Measurements on PbSb2O6 (P-31m) find a volume of 14.49 Å³/atom (diffraction).
Q: What does r²SCAN give for PbSb2O6 [P-31m]?
A: The cell volume per atom is 14.7 Å³/atom.